Calculated properties

| compound | symmetry | case | functional | remark | result | measured |
|---|---|---|---|---|---|---|
| TiPt5P | No. 123 | - | MS2 | doubtful: it includes the strain energy of another functional's geometry | formation energy -0.66 eV per atom | - |
| TiGe2O6 | P-31m | on the lattice of ZrGe2O6 | RS-DDH | - | calculated smallest direct gap 3.616 eV | - |
| NaVBr6 | No. 216 | - | r2SCAN | - | volume 32.4 Å³ per atom | - |
| LaPdCuZn | No. 160 | -0.5% (0001) biaxial strain | r2SCAN | - | lattice constant a 4.337 Å; lattice constant c 14.70 Å; density 7.787 g/cm³; mean distance to the nearest neighbour 2.662 Å; shortest distance from Pd to its first shell of neighbours 2.578 Å; longest distance from Pd to its first shell of neighbours 3.128 Å | - |
| ZrGe5As8 | No. 82 | - | OFR2 | doubtful: it includes the strain energy of another functional's geometry | formation energy 0.04 eV per atom | - |
| AgHg2ScSe2S2 | No. 1 | - | PET-OMAD-S (machine-learned potential) | - | bulk modulus 45 GPa | - |
| NiAs-type TiSb | - | - | r2SCAN | - | lowest optical phonon at the zone centre (negative if imaginary) 141.8 cm⁻¹ | - |
| Cu2ZnSiSe4 | No. 31 | pressurized to 0.5 GPa | PBEsol | - | onset of strong absorption (10 per μm) 2.221 eV; reflectance at 589 nm 32.01 %; refractive index at 589 nm 3.565; extinction coefficient at 589 nm 0.367; refractive index at 193 nm 1.974; extinction coefficient at 193 nm 2.162 | - |
| LaVGeN | No. 129 | lattice fixed to that of LaNiGeN | PBEsol+DMFT | - | largest lasting moment of a d shell in the paramagnet 0.431 μB; largest instantaneous moment of a d shell 1.957 μB; mass enhancement of the quasiparticles 1.333 | - |
| SrCaZr2O6 | No. 31 | - | HSE06+BSE | - | binding energy of the lowest direct exciton 0.681 eV; energy of the lowest bright exciton 4.957 eV; refractive index at 589 nm with excitons 2.097 | - |
| C17Fe5PtO16 | No. 2 | - | rVV10 | - | bulk modulus 12 GPa | - |
| CoNiCu3Al5 | P4mm | - | r2SCAN | - | lowest optical phonon at the zone centre (negative if imaginary) 92.67 cm⁻¹ | - |
| MnCo2Ni | No. 119 | - | PBEsol | - | volume 10.3 Å³ per atom | - |
| β-Si3N4 | No. 176 | uniaxial [0001] strain of -2.4% | r²SCAN+rVV10 | - | energy relative to the unstrained cell 10.34 meV/atom; uniaxial stress, positive in tension -13.52 GPa | - |
| CsRbReO4 | No. 82 | - | r2SCAN | - | volume 29.2 Å³ per atom | - |
| Ba2RuCdN | No. 123 | - | GAM | - | density of states within about 0.2 eV of the Fermi level 0.622 states/eV per atom; shear modulus (Hill average) 24.16 GPa; Young's modulus (Hill average) 61.50 GPa; elastic constant C11 77.66 GPa; elastic constant C12 5.37 GPa; elastic constant C13 23.82 GPa | - |
| WC-type TaC | P-6m2 | - | MACE-MPA-0 (machine-learned potential) | - | volume 11.6 Å³ per atom | TaC (Fm-3m): volume = 11.04 Å³/atom (diffraction) |
| AgBi3S5 | C2/m | +1.5% biaxial strain in the (100) plane | r2SCAN | - | longest distance from S to its first shell of neighbours 3.040 Å; strain normal to the (100) plane -1.622 % | - |
| Ag3Ru4 | No. 166 | - | PET-OMAD-S (machine-learned potential) | without LO-TO splitting | highest zone-center phonon frequency 281 cm⁻¹ | - |
| Sn4Si9C | No. 8 | - | BEEF-vdW | - | volume 22.2 Å³ per atom | - |
| Hf3S2SeTe3 | No. 146 | - | BEEF-vdW | - | density of states within about 0.2 eV of the Fermi level 0.166 states/eV per atom | - |
| CuSnZn2O4 | P2/m | - | PBEsol | - | volume 12.8 Å³ per atom | - |
| GaAl5SbAs5 | No. 25 | - | GFN1-xTB (tight binding) | - | volume 22.7 Å³ per atom | - |
| SrGaTaO5 | No. 15 | - | r2SCAN | - | hole mass (harmonic mean over directions) 2.568 m_e | - |